First-principles data

formula & space group & case & theory & volume [Å³ per atom] & measured \\
\hline
LiMoOP & Pmma, orthorhombic & - & PBEsol & 14 & - \\
WAl2 & P6422 & at 4 GPa & PET-MAD-S 1.6 (machine-learned potential) & 15 & - \\
BaAl$_4$O$_7$ (barium aluminum oxide) & C2/c, monoclinic & +1.2% axial strain in the [001] direction & HSE06 & 14 & - \\
Cu$_5$Zn$_4$In intermetallic & P4/mmm, tetragonal & - & r2SCAN & 13 & - \\
Ag$_4$In$_4$S$_3$Se$_5$ & P1, triclinic & (001) in-plane biaxial strain of +1% & HSE06 & 27 & - \\
Pb$_2$SnTi$_3$O$_9$ (lead tin titanium oxide) & P4/mmm, tetragonal & external pressure of 4 GPa & r2SCAN & 12 & - \\
antiperovskite Ca$_3$OSn & - & - & PBEsol & 22 & volume 22.59 Å³/atom (diffraction) \\
Al2B2P3N & P3m1 & - & OFR2 & 13 & - \\
MgCdHg$_2$Se$_4$ (magnesium cadmium mercury selenide) & P-1, triclinic & - & r2SCAN & 27 & - \\
NbPt4Se10 & C2/m & - & rev-vdW-DF2 & 22 & - \\
O$_{16}$SeSr$_2$TeV$_4$ & C2/m, monoclinic & external pressure of 1.5 GPa & r2SCAN & 15 & - \\
CdClCs$_2$I$_3$ & Immm, orthorhombic & - & PET-OMat-S (machine-learned potential) & 46 & - \\
AgSbTe$_2$ & Cmmm, orthorhombic & - & WC & 27 & AgSbTe2 (P4/mmm): volume 27.91 Å³/atom (293 K, diffraction) \\
V$_{11}$Co intermetallic & Immm, orthorhombic & +1.2% axial strain in the [001] direction & MEAM (force field) & 14 & - \\
NaUO$_3$ (sodium uranium oxide) & Pm-3m, cubic & - & PET-OMat-S (machine-learned potential) & 16 & NaUO3 (Pnma): volume 14.14 Å³/atom (diffraction) \\
3R-CCuNS & - & (10-10) in-plane biaxial strain of -1% & r2SCAN & 17 & unstrained CCuNS (Pbca): volume 16.53 Å³/atom (diffraction) \\
NbIrGa$_5$ intermetallic & P4/mmm, tetragonal & external pressure of 10 GPa & LDA & 15 & - \\
RuIr3 & Pm-3m & - & PET-OMat-S (machine-learned potential) & 14 & - \\
Ga2YB2N5 & R3m & - & PET-MAD-S 1.6 (machine-learned potential) & 10 & - \\
NbMo6 & R-3m & +1.2% biaxial strain in the (0001) plane & PBEsol & 16 & - \\
Cr6IrRh & Pm-3 & - & PBEsol & 12 & - \\
C$_4$H$_6$N$_6$Se$_3$ & C2/c, monoclinic & - & r²SCAN+D3(BJ) & 12 & - \\
CO$_2$ & P4$_2$/mnm, tetragonal & - & LDA & 12 & CO2 (Pa-3): volume 14.82 Å³/atom (150 K, diffraction) \\
PtIrCu$_2$Al$_2$ intermetallic & Fmm2, orthorhombic & - & PBEsol & 14 & - \\